Calculated properties

[MACE-MPA-0 (machine-learned potential)] Mn4Ti5W (P4/mmm), pressure: 16 GPa: V/N = 13 A^3/atom
[HSE06 hybrid DFT] Au2CuPbS4 (I-42m): density of electronic states g(E) within roughly 0.2 eV on either side of the Fermi level = 0.429 states/eV per atom
[rMS-RPBEl] Ba2PdS (R-3m): V/N = 35 A^3/atom
[rVV10] C8H4N2 (P21/c), at 3 GPa: V/N = 10 A^3/atom [experiment: C8H4N2 (P21/c) at ambient pressure: volume 11.77 Å³/atom (293 K, diffraction)]
[HSEsol+SOC] La2Ti2HfZrPt4 (C222): theoretical VBM–CBM gap = 0.0 eV
[evGW0@r²SCAN] MgBeZn4S6 (Cm): theoretical VBM–CBM gap = 4.4 eV
[PET-MAD-S 1.6 (machine-learned potential)] I6Rb2Se (Fm-3m): speed of sound (longitudinal, polycrystalline) = 2.069 km/s, transverse acoustic velocity vT in polycrystalline form = 1.153 km/s, θD^el = 110.1 K
[SOGGA] CuNb2Sb3 (P-4m2) (remark: without LO-TO splitting): top zone-centre optical mode = 234 cm^-1
[DFT (PBEsol)] GeNaNbO6Sr (F-43m) (remark: doubtful): directionally averaged hole effective mass (harmonic mean) = 1.327 m₀
[r2SCAN meta-GGA] Bi2O8RuTi (Amm2): V/N = 13 A^3/atom
[MACE-MPA-0 (machine-learned potential)] SbTeY2 (Fd-3m): Hill-averaged shear modulus GH = 30.44 GPa, VRH Young's modulus = 77.42 GPa, frequency of the highest optical mode at Γ in the computed cell = 165.1 cm^-1, energy relative to the R-3m ordering = -0.168 meV/atom, polycrystalline Poisson's ratio ν (Hill average) = 0.272, speed of sound (longitudinal, polycrystalline) = 4.039 km/s
[HSE06 hybrid DFT] CoTi (Pm-3m), uniaxial [111] strain of -3.6%, laterally clamped: density of electronic states g(E) within roughly 0.2 eV on either side of the Fermi level = 0.311 states/eV per atom, spin polarisation near the Fermi level = 56.53 %
[MACE-MPA-0 (machine-learned potential)] Ga2Ni2Sr (I4/mmm): V/N = 19 A^3/atom
[SG4] BiGaHRb (P3m1): enthalpy of formation = -0.2 eV/atom
[HSE06 hybrid DFT] LaPtRhSi2 (P4/nmm): enthalpy of formation = -1.3 eV/atom
[r2SCAN meta-GGA] Ir2Ni2Ru3 (R-3m): volumetric mass density = 14.66 g/cm^3, mean nearest-neighbour (NN) spacing = 2.591 Å, cell length a = 2.662 Å, lattice parameter c = 44.56 Å, mean Ni-site bond distance (CN = 12) = 2.622 Å